Calculated properties

We ran PBEsol on VWO5 (Pmn21) (-1.2% biaxial strain in the (001) plane) and found that its volume is 12.5 Å³ per atom.

We ran PBEsol on the hafnium iridium silicide Hf3IrSi4 (No. 6) and found that its density of states within about 0.2 eV of the Fermi level is 0.380 states/eV per atom.

When NiPt3GeSi3 (No. 6) (-1.2% biaxial strain in the (010) plane) is calculated with PET-OMat-S (machine-learned potential), the volume is 14.8 Å³ per atom.

We ran LDA on ordered In0.25Ga0.75As (No. 215) (+1.2% biaxial strain in the (001) plane) and found that its computed band gap is 0.00 eV. Experiment gives In0.25Ga0.75As (alloy, F-43m) a band gap of 1.18 eV (film, strained on GaAs, optical measurement).

We ran revPBE on the titanium ruthenium nickel silicide TiRuNi2Si8 (No. 65) and found that its density of states within about 0.4 eV of the Fermi level is 0.319 states/eV per atom.

We ran PBE on ordered Hf0.5Zr0.25Ti0.25Si (No. 6) (-1.6% biaxial strain in the (010) plane) and found that its volume is 16.5 Å³ per atom.

When Sn3C2Ge (P3m1) (at 2 GPa) is calculated with LAK, the computed band gap is 0.00 eV.

When the copper tantalum sulfide CuTaS3 (No. 62) (+1.5% biaxial strain in the (001) plane, other dimensions held) is calculated with r2SCAN, the energy relative to the unstrained cell is 3.665 meV/atom and the mean in-plane stress, positive in tension is 2.025 GPa.

When intermetallic Mg3Al (No. 221) is calculated with r2SCAN, the density of states within about 0.2 eV of the Fermi level is 0.374 states/eV per atom and the mean Fermi velocity is 10.28 10⁵ m/s.

When GaLuO3 (R32) is calculated with PBEsol (remark: doubtful: it includes the strain energy of another functional's geometry), the energy of formation is -2.65 eV per atom.

When MgAg2SiSe4 (No. 82) (on the lattice of MgAg2SiS4) is calculated with PBEsol, the computed band gap is 1.57 eV.

When zirconia (No. 137) (-2% biaxial strain in the (110) plane) is calculated with PBEsol, the lattice constant a is 3.566 Å, the lattice constant c is 5.072 Å, the density is 6.346 g/cm³, the mean distance to the nearest neighbour is 2.078 Å, the shortest distance from Zr to its first shell of neighbours is 2.078 Å and the longest distance from Zr to its first shell of neighbours is 2.078 Å. As measured, unstrained ZrO2 (tetragonal, P42/nmc) has a = 5.11 Å (face-centred fluorite-type cell) and a density of 6.0939 g/cm³.

When ordered Sr0.5Ca0.5TiO3 (No. 121) (-1.2% biaxial strain in the (001) plane) is calculated with r2SCAN (remark: doubtful), the mean electron mass is 0.87 electron masses.

We ran HSE06 on zinc telluride and found that its computed smallest direct gap is 2.252 eV. As measured, it has a band gap of 2.25 eV (sphalerite, at Γ).

When mercury sulfide (No. 186) (at 12 GPa) is calculated with PBEsol, the volume is 22.2 Å³ per atom. Experiment gives HgS (F-43m) at ambient pressure a volume of 25.05 Å³/atom (diffraction).

When the hafnium platinum sulfide HfPtS4 (No. 10) (-2% biaxial strain in the (100) plane) is calculated with PET-MAD-S 1.6+D3(BJ) (machine-learned potential), the energy relative to the unstrained cell is 6.882 meV/atom and the mean in-plane stress, positive in tension is -2.682 GPa.